In2VO5 (Pnma): calculated and measured properties

Density. Calculations give 6.44 g/cm³ with DFT-HSE06 and 6.4 g/cm³ with DFT-r2SCAN. Measurements give 6.52 g/cm³ (single crystal, measured density).

Volume. Calculations give 11.69 Å³/atom with DFT-r2SCAN and 11.62 Å³/atom with DFT-HSE06. Measurements give 11.62 Å³/atom (diffraction).